First-principles data

Within PBE+D3(BJ), a 2D slab of ZrTe2 (P-3m1) (2 monolayers) is found to have a cleavage energy of 0.60 J/m².
The (010) surface of ZrCaSi2 (Amm2) (10.2 Å thin film) was studied in PBEsol, where its DOS at the Fermi level equals 0.691 states/eV per atom.
V2BiLuO8 (I-4) was studied in PBEsol (remark: doubtful), where its electron effective mass equals 2.31 m_0.
The (11-20) surface of wurtzite MgTe (P6_3mc) (13.7 Å thin film) was studied in PBE0@PBE, where its electron affinity χ equals 2.64 eV.
Within PBE+D3, the (010) surface of SnO2 (Pbca) (9.7 Å thin film) is found to have an electron affinity χ of 6.67 eV. In the lab, SnO2 (rutile, P42/mnm) shows an electron affinity of 4.5 eV (approximate, from conduction band minimum versus vacuum).
Al6Ga4In2As3P9 (P1) was studied in GFN1-xTB (tight binding), where its transverse sound velocity v_t of the polycrystalline aggregate equals 2.914 km s⁻¹ and its Θ_D (elastic) equals 343.3 K.
Within HSE06@PBE, a 2D slab of 3R-MoTe2 (R3m) (2 monolayers) is found to have a calculated lowest direct bandgap of 1.530 eV. Measurements on bulk MoTe2 (P63/mmc) find a smallest direct gap of 1.06 eV (spectroscopic ellipsometry).
A 2D slab of Nb2PdS6 (C2/m) (1-layer) was studied in PET-MAD-S 1.6 (machine-learned potential) (remark: doubtful: it includes the strain energy of another functional's geometry), where its E_f equals -0.96 eV per atom.
A 2D slab of 2H-SnS2 (P-3m1) (3 monolayers) was studied in HSE06@PBE, where its calculated energy band gap equals 2.27 eV. As measured, SnS2 (P-3m1) has a band gap of 2.27 eV (monolayer).
In substituting for Al (next to 1 As and 3 P) in Al2PAs (R3m) (1 in 14) was studied in HSE06@PBE, where its calculated maximum bandgap in the neighbourhood of the Fermi energy equals 2.120 eV and its calculated E_gap (HOMO-LUMO) equals 2.120 eV.
Within PBEsol, the (110) surface of zinc-blende AlP (F-43m) (9.7 Å thin film) is found to have an electron affinity χ of 4.83 eV.
ordered Ga0.4Al0.6P0.6As0.4 (R3m) was studied in PBE+D3, where its calculated energy band gap equals 1.19 eV.
A 2D slab of ordered W0.5Mo0.5S2 (Cm) (2 monolayers) was studied in r²SCAN+D3(BJ), where its average nearest-neighbour interatomic distance equals 2.401 Å, its thickness between the outermost atoms equals 9.327 Å and its mean interlayer d-spacing equals 6.205 Å.
Mo substituting for Hf (site 2 of 2) in Hf3TiN4 (P-1) (under +1.5% of biaxial strain in the (010) plane ({110} on the underlying cubic axes), 1 in 12) was studied in PBE, where its density of states N(E) averaged over approximately E_F ± 0.4 eV equals 0.385 states/eV per atom.
Within PBE+D3(BJ), ordered PtS0.5Se1.5 (P2/m) is found to have an atomic volume of 19.2 Å³/atom.
Within r²SCAN, SnGeSi4O12 (C222) is found to have a highest zone-center phonon frequency of the computed cell of 1251 cm⁻¹.
Within PET-MAD-S 1.6 (machine-learned potential), the (010) surface of C54 TiSi2 (Fddd) (12.3 Å film) is found to have a surface energy of 2.02 J/m².
The (0001) surface of trigonal Te (P3121) (9.9 Å film) was studied in PET-MAD-S 1.6 (machine-learned potential), where its surface energy equals 0.43 J/m².
Within HSE06@PBE, the (11-20) surface of hexagonal CdS (12.6 Å thin film) is found to have a calculated energy band gap of 2.46 eV. Experiment gives bulk CdS (greenockite, P63mc) a band gap of 2.4 eV.
Within r²SCAN, the (010) surface of ordered Hf0.5Ti0.5Si (Pmc2_1) (5.1 Å thin film) is found to have a workfunction of 4.18 eV.
Within LDA, the (11-20) surface of VMnC2 (P-6m2) (8.0 Å thin film) (remark: doubtful) is found to have a density of states N(E) averaged over approximately E_F ± 0.2 eV of 0.609 states/eV per atom.
A neutral Si-on-Ge antisite (site 6 of 6) in SnSi5Ge6 (Pm) (24-atom cell, from the pure elements) was studied in PBE, where its ΔE_f equals 0.00 eV.
Within PBE, the (11-20) surface of Nb2Al (P6_3/mmc) (9.3 Å thin film) is found to have a workfunction of 4.29 eV.
Within PBEsol, the (11-20) surface of Pb3S2Se (P-3m1) (4.3 Å thin film) is found to have an electron affinity χ of 3.19 eV.
Within PET-MAD-S 1.6 (machine-learned potential), a 2D slab of VMoS4 (Pmma) (1-layer) (remark: doubtful: it includes the strain energy of another functional's geometry) is found to have an E_f of -1.00 eV per atom.
Within PBE+D3(BJ), a sheet of Zr2TiSSe5 (Cm) (1 layer) is found to have a cleavage energy of 0.47 J/m².
The (110) surface of K2Se3 (Cmc21) (12.0 Å film) was studied in WC, where its IP equals 4.24 eV.
Within PBEsol, rock-salt CdO is found to have a density of states N(E) averaged over approximately E_F ± 0.4 eV of 0.303 states/eV per atom, a Voigt–Reuss–Hill shear modulus of 48.70 GPa, a VRH-averaged elastic modulus E of 131.5 GPa, a C11 of 213.9 GPa, a C12 of 112.0 GPa and a C44 of 47.27 GPa.
ordered ZnS0.4Se0.4Te0.2 (I-4m2) was studied in Stillinger-Weber (force field), where its bulk modulus equals 84 GPa.
Within optB88-vdW, a 2D slab of BiSbSeTe2 (R3m) (2 monolayers) is found to have an electron effective mass of 0.11 m_0.
A (111) film of Cu (about 10 Å thick, with Sb for the outermost Cu) was studied in LDA, where its density of states N(E) averaged over approximately E_F ± 0.2 eV equals 0.325 states/eV per atom.
Within rVV10, WMo2VS3O5 (Cm) is found to have a calculated energy band gap of 0.00 eV.